First-principles data

Formula; Symmetry; Case; experiment; Theory; Remark; Maximum zone-center phonon frequency (no LO-TO splitting) [cm⁻¹]
FeCo7; Pmm2, orthorhombic; -; -; EAM (force field); without LO-TO splitting; 317
TiCl4 (titanium(IV) chloride); P2/c, monoclinic; at the lattice parameters of HfCl4; -; PBE+D3(BJ); without LO-TO splitting; 438
GeSi5C6; P31m, trigonal; at the lattice parameters of SnSi5C6; -; DFT (PBEsol); without LO-TO splitting; 787
Nb2C; P-3m1; +2.4% biaxial strain in the (0001) plane, other dimensions held; -; MACE-MPA-0 (machine-learned potential); without LO-TO splitting; 499
CoSbS (cobalt antimony sulfide); P213, cubic; under biaxial strain of -2.4% in the (001) plane, other dimensions fixed; -; MACE-MPA-0+D3(BJ) (machine-learned potential); without LO-TO splitting; 370
In5PAs4; I-4, tetragonal; (001) biaxial strain, ε = -2%; -; SevenNet-0 (machine-learned potential); without LO-TO splitting; 290
LaRhSi3; I4mm, tetragonal; +3.6% shear deformation between [100] and [001]; -; r2SCAN meta-GGA; without LO-TO splitting; 365
CdZnO2; P3m1, trigonal; at 10 gigapascals; -; PET-OMat-S+D3(BJ) (machine-learned potential); without LO-TO splitting; 597
ZrSi5C6; P3m1, trigonal; -; -; SevenNet-0 (machine-learned potential); without LO-TO splitting; 847
ZrTi2NiSi4; Pm, monoclinic; -; -; PET-OMat-S (machine-learned potential); without LO-TO splitting; 459
γ-TiAl; P4/mmm; -; -; r2SCAN meta-GGA; without LO-TO splitting; 316
Hf3SnO8; P-4m2; -; -; DFT (PBEsol); without LO-TO splitting; 682
Zr2VPd3Si3; Amm2, orthorhombic; -; -; PET-OMat-S (machine-learned potential); without LO-TO splitting; 369
wurtzite gallium(III) arsenide; -; -; GaAs (P63mc): highest zone-centre phonon 267 cm⁻¹ (nanostructure, Raman scattering at room temperature); r2SCAN meta-GGA; without LO-TO splitting; 271
Ga4Br7; R-3m; -; -; PET-MAD-S 1.6 (machine-learned potential); without LO-TO splitting; 284
zinc-blende cadmium sulphide; -; -; CdS (F-43m): highest zone-centre phonon 246 cm⁻¹ (film, 4.1 nm, 100 K, in situ resonant Raman); DFT (PBEsol); without LO-TO splitting; 235
Ge3Si; C2/m, monoclinic; -; -; r2SCAN meta-GGA; without LO-TO splitting; 469
In2SeS; P-6m2, hexagonal; -; -; PBE+D3(BJ); without LO-TO splitting; 272
LiSbO2; P4mm, tetragonal; -1.6% [110] uniaxial strain; -; rev-vdW-DF2; without LO-TO splitting; 545
GeSi11; R3, rhombohedral; -; -; PET-OMat-S (machine-learned potential); without LO-TO splitting; 500
cubic lanthanum trihydride; -; -0.5% [110] uniaxial strain; -; revPBE; without LO-TO splitting; 941
Hg3STe2; P3m1, trigonal; uniaxial ε_[0001] = +1.5%, ε⊥ = 0; -; PET-OMAD-S (machine-learned potential); without LO-TO splitting; 232
CsCl-type IrAl; -; -; -; r2SCAN meta-GGA; without LO-TO splitting; 297
trigonal tellurium; -; (0001) biaxial strain, ε = +1%; unstrained Te (P3221): highest zone-centre phonon 142 cm⁻¹ (Raman); DFT-LDA; without LO-TO splitting; 126
WNi2Al; Fm-3m, cubic; -; -; PET-OMAD-S (machine-learned potential); without LO-TO splitting; 303
NbFeSb; F-43m; -; -; r2SCAN meta-GGA; without LO-TO splitting; 266
BiSbSTe2; R3m; -; -; DFT-LDA; without LO-TO splitting; 209
CdBr2 (cadmium(II) bromide); -; 2D slab; -; DFT (PBE); without LO-TO splitting; 169
InAlN2; P3m1, trigonal; -; -; DFT (PBEsol); without LO-TO splitting; 709
Cd4SSeTe2; P-42m, tetragonal; -; -; Stillinger-Weber (force field); without LO-TO splitting; 340
MgHg4S5; I-4m2; -; -; PET-OMat-S (machine-learned potential); without LO-TO splitting; 328
MgCu2ZnO4; Pm, monoclinic; -; -; MACE-MPA-0 (machine-learned potential); without LO-TO splitting; 526